Calculated properties

r2SCAN predicts that orthorhombic In2AlAsSb2 (Imm2) (pressurized to 4.5 GPa) has a V/N of 29 Å³/atom.
vdW-DF-cx gives monoclinic TaSnPt2Te8 (P2/m) (under biaxial strain of -0.75% in the (001) plane) an average DOS within approximately ±0.4 eV of the Fermi level of 0.566 states/eV per atom.
PBE predicts that Al3Ni2 (R-3m) (+1% uniaxial strain along [0001]) has a V/N of 14 Å³/atom.
PET-OMat-S (machine-learned potential) predicts that orthorhombic AgCuNiSn (Pmm2) (remark: doubtful: it relaxed to a cell whose proportions differ from the given one's by over 8%) has a lowest zone-center optical phonon frequency (negative if imaginary) of 42.83 cm⁻¹.
PBE predicts that cubic ordered SrZr0.5Ti0.5O3 (Fm-3m) has an effective mass of electrons of 0.62 m₀.
LDA predicts that TiW2ZrSi4 (Pmm2) has a formation energy of -0.3 eV/atom.
PW91 gives α-cesium chloride a V/N of 37 Å³/atom. Measurements on it find a volume of 34.84 Å³/atom (diffraction).
PBEsol gives tetragonal ZnAu2Sb2 (I4/mmm) a theoretical band gap of 0.0 eV.
PBEsol gives rhombohedral antimony (under biaxial strain of +1.5% in the (0001) plane) a total energy per atom referenced to zero strain of 4.027 meV per atom and a mean biaxial stress (tension positive) of 1.434 GPa.
PBE predicts that 2H-Si0.5Ge0.5 (remark: doubtful: it includes the strain energy of another functional's geometry) has a total-energy difference E − E_Cm of 24.07 meV per atom.
HSE06@PBE predicts that spinel magnesium gallate (under biaxial strain of -3% in the (001) plane, other dimensions fixed) has a theoretical band gap of 5.5 eV.
r2SCAN predicts that hexagonal Lu2AlAs3 (P-6m2) has a theoretical band gap of 0.0 eV.
HSE06@PBE predicts that tetragonal Ga2AlSb3 (I-4m2) has a theoretical Eg^dir of 1.022 eV.
SevenNet-0 (machine-learned potential) predicts that TaNbO5 (Pmm2) (-2% biaxial strain in the (100) plane) has a V/N of 14 Å³/atom.
r²SCAN0 gives rhombohedral ScAl2InO6 (R3) (lattice fixed to that of ScInGa2O6) a theoretical Eg^dir of 5.840 eV.
PET-OMAD-S (machine-learned potential) predicts that rhombohedral ordered Ba2NCl0.2Br0.8 (R-3m) (+0.75% axial strain in the [11-20] direction) has a V/N of 28 Å³/atom.
optB88-vdW gives cubic BaMgFeH6 (F-43m) a V/N of 11 Å³/atom.
PBEsol gives rhombohedral LiWO2 (R-3m) a V/N of 9 Å³/atom.
AM05 predicts that monoclinic BiAlS3 (P21/m) has a harmonic mean of the directional hole effective masses of 0.477 m₀.
SevenNet-0 (machine-learned potential) gives tetragonal ordered Sr0.5Ca0.5NbO3 (P4/mmm) a formation energy of -2.7 eV/atom.
PBEsol predicts that monoclinic Li2NiAlO4 (C2/m) (under biaxial strain of +1.5% in the (001) plane) has an average DOS within approximately ±0.2 eV of the Fermi level of 0.213 states/eV per atom, a spin polarisation near the Fermi level of 99.82 %, a highest spin magnetic moment among all atomic sites of 0.734 μ_B, a total energy per atom referenced to zero strain of 2.685 meV per atom and a mean biaxial stress (tension positive) of 3.764 GPa.
PBE gives monoclinic ordered Hf0.25Zr0.75O2 (C2/c) a theoretical band gap of 4.1 eV.
LDA predicts that hexagonal Li2AuAgSn2 (P-6m2) (under biaxial strain of +2% in the (0001) plane) has an average DOS within approximately ±0.2 eV of the Fermi level of 0.271 states/eV per atom, a total energy per atom referenced to zero strain of 7.891 meV per atom and a mean biaxial stress (tension positive) of 3.121 GPa.
PBEsol gives cubic Ru3HgC (Pm-3m) (remark: doubtful) a V/N of 13 Å³/atom.
PBE+D3(BJ) predicts that hexagonal Sc2CuS3Se (P-6m2) (+0.75% axial strain in the [11-20] direction) has a V/N of 21 Å³/atom.
r2SCAN predicts that monoclinic In2GeSiO7 (Cm) has a lowest zone-center optical phonon frequency (negative if imaginary) of 103.6 cm⁻¹, an orientationally averaged electronic relative permittivity εr,∞ of 3.392 and a directionally averaged long-wavelength refractive index of 1.842.
PBE+D3(BJ) gives hexagonal yttrium orthoaluminate a theoretical Eg^dir of 4.051 eV.
PBE predicts that orthorhombic ScHf2Nb (Pmm2) (under biaxial strain of -1% in the (001) plane) has an average DOS within approximately ±0.2 eV of the Fermi level of 0.965 states/eV per atom, an average Fermi velocity of 2.828 10⁵ m/s, a total energy per atom referenced to zero strain of 2.413 meV per atom and a mean biaxial stress (tension positive) of -1.699 GPa.
HSE06@PBE gives trigonal TlAuSnF6 (P3m1) a theoretical band gap of 3.4 eV.
LDA predicts that trigonal Cd3SeTe2 (P-3m1) has a V/N of 25 Å³/atom.
PBE gives tetragonal scandium niobate (P-4m2) (pressurized to 4 GPa) a harmonic mean of the directional hole effective masses of 1.309 m₀.
PBE+D4 gives tetragonal ordered AlP0.5Sb0.5 (P-4m2) a Debye temperature (elastic) of 373.7 K.